According to DFT-PBE, hexagonal Ge5Si (space group P-62m) has a ΔEf of 0.0 eV/atom.
According to revTPSS, tetragonal Ag3Pd3Sb2 (space group I-4m2) has a calculated bandgap energy of 0.0 eV.
In the lab, ScN (Fm-3m) shows a smallest direct gap of 2.1 eV (rock-salt). According to MS2, B1 scandium nitride has a calculated min. direct gap of 1.216 eV.
Experimentally, ZrTiO4 (alloy, Pbcn) has a Young's modulus of 161 GPa (impulse excitation on ceramics of several porosities). At the PBE+D3(BJ) level, ZrTiO4 (space group P-3m1) shows a Voigt–Reuss–Hill shear modulus of 37.73 GPa, a modulus of elasticity (Hill average) of 96.10 GPa, an elastic stiffness coefficient c11 of 335.8 GPa, an elastic stiffness coefficient c12 of 93.19 GPa and an elastic stiffness coefficient c13 of 9.97 GPa.
At the DFT-PBE level, trigonal AgPd (space group P3m1) ((11-20)-plane biaxial strain: +1.2%) shows a volume of 17 Å3/atom.
Measurements on GaSe (P-6m2) find a band gap of 1.96 eV (2H epsilon layered hexagonal, 300 K, photoconductivity spectroscopy). According to GW (G₀W₀@PBE), 2H epsilon-gallium selenide has a calculated bandgap energy of 1.7 eV.
At the DFT-PBEsol level, tetragonal Pt2Cu (space group I4/mcm) shows a calculated density of 17.80 g/cm3, an avg. NN distance rNN of 2.480 Å, a unit-cell edge length a of 6.079 Å, a c of 4.580 Å and an average Pt-site bond length (5 nearest neighbors) of 2.585 Å.
According to DFT-PBE, orthorhombic Au2PdIn (space group Pmmm) has a bulk elastic modulus of 135 GPa.
At the PBE0@PBE level, monoclinic Mo4SSe7 (space group Cm) ((100)-plane biaxial strain: +1.6%) shows a calculated bandgap energy of 1.8 eV.
At the DFT (r2SCAN) level, B2 lithium auride ((111)-plane biaxial strain: +1%) (remark: doubtful) shows a volume of 15 Å3/atom.
According to DFT-PBEsol, CsInClBr (space group P4mm) has a volume of 32 Å3/atom.
According to DFT-PBE, monoclinic Zr2N2O (space group P21/m) (initially P-1) has a ΔEf of -2.0 eV/atom.
According to PET-OMat-S+D3(BJ) (machine-learned potential), an atomically thin sheet of Mg2H2O3 (both in-plane lattice constants changed by +0.75%) has a minimum optical phonon frequency ω_min at the Γ point (imaginary modes negative) of 137.8 cm^-1.
At the HSE03 level, tetragonal Sr2CaRu3O9 (space group P4/mmm) shows a net magnetization of 0.4 μB/atom.
At the DFT (r2SCAN) level, orthorhombic CdZn2HgSe2Te2 (space group Cmm2) shows a volume of 29 Å3/atom.
In the lab, unstrained MoN (P63mc) shows a volume of 10.01 Å³/atom (diffraction). According to DFT-PBE, MoN (space group P63/mmc) (-2% biaxial strain in the (0001) plane) has a volume of 10 Å3/atom.